## ZrVAs2Cl2, sheet
revPBE results
remark: doubtful: it includes the strain energy of another functional's geometry
formation energy: -0.66 eV atom⁻¹

## Pd$_8$Pb$_3$Si in P-6m2, No. 187, P = 4 GPa
DFT (r2SCAN) results
relative volume change: -2.965 %

## Mo2IrCu in Pmm2, at 6 GPa
PET-OMAD-S (machine-learned potential) results
mean atomic volume: 13.7 A^3/atom

## Na$_2$Au in I4/mcm, No. 140
DFT-PBEsol results
mean atomic volume: 24.6 A^3/atom
measured: volume = 25.31 Å³/atom (diffraction)

## zinc-blende gallium phosphide in F-43m, No. 216
MACE-MPA-0 (machine-learned potential) results
Hill shear modulus: 41.22 GPa
Hill Young's modulus E$_H$: 105.6 GPa
elastic stiffness constant C$_{11}$: 120.6 GPa
elastic stiffness constant C$_{12}$: 60.00 GPa
elastic stiffness constant C$_{44}$: 50.64 GPa
Poisson's ratio (Voigt–Reuss–Hill average): 0.281
measured: shear modulus = 56.5 GPa, Young's modulus = 140 GPa, C11 = 141.2 GPa (zincblende, single crystal, 300 K, n-type, 1-8e16 cm-3), C12 = 62.53 GPa (zincblende, single crystal, 300 K, n-type, 1-8e16 cm-3), C44 = 70.3 GPa (quoted from Yogurtcu et al. 1981), Poisson's ratio = 0.31 (single crystal)

## TiHf in Pmm2
PET-OMat-S (machine-learned potential) results
mean atomic volume: 19.8 A^3/atom

## bismuth antimonide in R3m, No. 160
PET-OMAD-S (machine-learned potential) results
formation energy: -0.01 eV atom⁻¹

## MnAs$_2$O$_6$ in P-31m, No. 162
PET-OMat-S (machine-learned potential) results
Hill shear modulus: 65.12 GPa
Hill Young's modulus E$_H$: 167.5 GPa
elastic stiffness constant C$_{11}$: 311.6 GPa
elastic stiffness constant C$_{12}$: 128.3 GPa
elastic stiffness constant C$_{13}$: 56.97 GPa
elastic stiffness constant C$_{33}$: 159.9 GPa

## Na$_4$SrCS in P-6m2, No. 187
SevenNet-l3i5 (machine-learned potential) results
formation energy: 0.04 eV atom⁻¹

## BaTiF6 in R-3, no. 148, with the lattice vectors of BaSnF6
DFT-PBEsol results
computed electronic band gap: 4.74 eV

## ScGaAl2N4 in P4/mmm
DFT-PBE results
direction-averaged hole mass m$_h$ (harmonic mean): 0.330 m_e

## InAl$_5$N$_6$ in P3m1, No. 156
DFT-PBEsol results
mean atomic volume: 11.3 A^3/atom